Computed values

With PBEsol, we obtain for ReRu (space group R-3m) a volume of 14.0 Å³/atom. Calculations on HfSnS4 (space group P-3m1) (+1.6% uniaxial strain along [11-20]) with rev-vdW-DF2 yield a volume of 22.7 Å³/atom. With MACE-MPA-0 (machine-learned potential), we obtain for W3AlC2 (space group P6_3/mmc) (biaxially strained by +0.75% in the (0001) plane) a volume of 12.3 Å³/atom. Calculations on HfO2 (space group Pca21) (-1.2% biaxial strain in the (001) plane) with PET-OMAD-S (machine-learned potential) yield a volume of 10.7 Å³/atom. Measurements on unstrained HfO2 (P21/c) find a volume of 11.53 Å³/atom (diffraction). With PET-OMat-S (machine-learned potential), we obtain for rock-salt GeSe (space group Fm-3m) a volume of 22.8 Å³/atom. As measured, GeSe (Pnma) has a volume of 22.91 Å³/atom (diffraction). With PBEsol+D3, we obtain for orthorhombic SiSe2 (space group Ibam) a volume of 25.8 Å³/atom. Experiment gives SiSe2 (Ibam) a volume of 28.28 Å³/atom (diffraction). Calculations on spinel CdAl2S4 (space group Fd-3m) with SevenNet-0 (machine-learned potential) yield a volume of 19.9 Å³/atom. Experimentally, CdAl2S4 (I-4) has a volume of 22.82 Å³/atom (diffraction). With PBE, we obtain for LiMgPt4 (space group P-6) (biaxially strained by +3.6% in the (0001) plane) a volume of 15.9 Å³/atom. Calculations on Sr2Pb2ZrSnTi2O12 (space group I4mm) (-1% biaxial strain in the (110) plane) with PBEsol yield a volume of 12.8 Å³/atom. With PET-OMat-S (machine-learned potential), we obtain for c-BAs (biaxially strained by -0.8% in the (001) plane) a volume of 13.8 Å³/atom. Experiment gives unstrained BAs (F-43m) a volume of 13.63 Å³/atom (diffraction). Calculations on Fe3Co10Pt (space group P3m1) (+1% biaxial strain in the (0001) plane) with PET-OMat-S (machine-learned potential) yield a volume of 11.6 Å³/atom. Calculations on ordered Hf0.75Zr0.25O2 (space group I-42m) with SevenNet-l3i5 (machine-learned potential) yield a volume of 11.4 Å³/atom. Calculations on BaCaHf2O6 (space group P4/mmm) (at p = 3 GPa) with CHGNet 0.3.0 (machine-learned potential) yield a volume of 14.1 Å³/atom. With PBEsol, we obtain for Ga5Al3N8 (space group Cm) a volume of 11.0 Å³/atom. Calculations on WC-type NbN with PBEsol yield a volume of 10.6 Å³/atom. When NbN (P-6m2) is measured, the volume is 10.44 Å³/atom (diffraction). Calculations on WPF (space group P-6m2) (at p = 2 GPa) with PBE+D3(BJ) yield a volume of 14.3 Å³/atom. With LDA, we obtain for Au5PdSn2 (space group Pmm2) a volume of 17.8 Å³/atom. With PET-OMat-S (machine-learned potential), we obtain for beta-MnO2 (+0.75% axial strain in the [110] direction) a volume of 9.8 Å³/atom. When unstrained MnO2 (P42/mnm) is measured, the volume is 9.26 Å³/atom (diffraction). With PET-OMat-S (machine-learned potential), we obtain for K2La2SiC3O12 (space group Pm) a volume of 14.7 Å³/atom. Calculations on PtAuNi2Si4 (space group Pm) with SevenNet-0 (machine-learned potential) yield a volume of 14.3 Å³/atom. With PBEsol, we obtain for fcc Ca (space group Fm-3m) a volume of 40.6 Å³/atom. Experiment gives Ca (Fm-3m) a volume of 43.63 Å³/atom (299 K, diffraction). Calculations on NbW2MoSe8 (space group Imm2) with PBE+D3(BJ) yield a volume of 20.0 Å³/atom. With LAK, we obtain for NiCoO2 (space group R-3m) a volume of 10.0 Å³/atom. With LDA, we obtain for h-BN a volume of 8.8 Å³/atom. Experiment gives BN (P63/mmc) a volume of 9.04 Å³/atom (diffraction). Calculations on SrZn5 (space group P6/mmm) with MACE-MPA-0 (machine-learned potential) yield a volume of 19.0 Å³/atom. As measured, SrZn5 (Pnma) has a volume of 19.59 Å³/atom (diffraction). Calculations on PtAg2Cu3 (space group Cm) with PET-OMAD-S (machine-learned potential) yield a volume of 13.9 Å³/atom. Calculations on AlBN2 (space group P3m1) (-1.5% biaxial strain in the (0001) plane) with PBEsol yield a volume of 8.0 Å³/atom. With PBE, we obtain for AgInBi2 (space group Immm) (biaxially strained by +2% in the (001) plane) a volume of 29.1 Å³/atom. Calculations on double perovskite Ca2FeMoO6 (biaxially strained by -1.5% in the (010) plane) with PET-MAD-S 1.6 (machine-learned potential) yield a volume of 10.7 Å³/atom. In the lab, unstrained Ca2FeMoO6 (P21/c) shows a volume of 11.52 Å³/atom (diffraction). Calculations on In6Se7 (space group P2_1/m) (at p = 3 GPa) with r²SCAN yield a volume of 24.7 Å³/atom. Measurements on In6Se7 (P21) at ambient pressure find a volume of 25.55 Å³/atom (diffraction). Calculations on Na3Cu5O4 (space group Cm) (-2.4% biaxial strain in the (001) plane) with PBE yield a volume of 14.1 Å³/atom. Calculations on beta-InSe (at p = 2 GPa) with LDA yield a volume of 26.6 Å³/atom.